Calculated properties

DFT-HSE06 predicts that Cd4Ta3SbO14 [R-3m] has a theoretical E_g (direct) of 4.00 eV and a theoretical band-gap energy (incl. SOC) of 3.59 eV.

DFT-HSE06 predicts that Zn2TiO4 [Pnma] has a theoretical E_g (direct) of 4.80 eV, a mass density of 4.16 g/cm3 and an E_compound − E_competing phases of 58 meV atom⁻¹. Experiment gives Zn2TiO4 (cubic inverse spinel, Fd-3m) an optical gap of 3.44 eV (direct Tauc plot, phase assigned within multiphase powder, diffuse reflectance Tauc plot). Experiment gives Zn2TiO4 (spinel, Fd-3m) a density of 5.12 g/cm³.

DFT-r2SCAN predicts that the In3P6N13(12-32) surface [R3m] (remark: may be polar) has an E_surf of 1.92 J m⁻².

RPBE predicts that the (001) surface of CeTh3Fe4Si4 [P4mm] has a ΔE_N (RPBE) of -1.03 eV.

DFT-r2SCAN gives the NbSn3(111) surface [P42/mnm] (remark: on (111), with the saddle 0.01 eV below the gas) an energy barrier for dissociating gaseous NH3 on the surface (r²SCAN) of 0.00 eV.

r2SCAN+U+rVV10 gives the (001) surface of Fe10O11 [C2] a valence band maximum below the vacuum level of 4.60 eV.

DFT-HSE06 predicts that Li7Zr4N7 [P3m1] has a theoretical energy band gap of 1.21 eV.

r2SCAN+rVV10 gives In2GaAlTe4 [P3m1] a net spin moment of 0.00 Bohr magnetons per atom.

DFT-r2SCAN predicts that NaBeN [P63/mmc] has an E_form of -0.67 eV/atom.

r2SCAN+U+rVV10 gives ZnMo3F20 [P-1] a net spin moment of 0.00 Bohr magnetons per atom.

DFT-r2SCAN gives GaIr2O6 [P42/mnm] (remark: the magnetic order is undecided) a net spin moment of 0.00 Bohr magnetons per atom.

DFT-r2SCAN gives the LiTaN2(0001) surface [R-3m] an E_surf of 0.87 J m⁻².

r2SCAN+U gives AlIrV2O8 [C2/m] a G of 64 GPa and a Young modulus of 162 GPa.

r2SCAN+rVV10 gives Rb2Ni9In2Sn5 [P-3m1] a mass density of 7.32 g/cm3, an E_compound − E_competing phases of 70 meV atom⁻¹, a cohesive energy (E_coh) of 3.97 eV/atom and a N(E_F) of 0.74 per eV per atom.

G0W0 with spin-orbit coupling gives KBiSe2 [C2/c] a theoretical energy band gap of 1.95 eV. As measured, KBiSe2 (R-3m) has a band gap of 1.09 eV (powder, diffuse reflectance).

r2SCAN+rVV10 gives the Dy15Mg2I16Cl31(001) surface [P1] an E_surf of 0.09 J m⁻².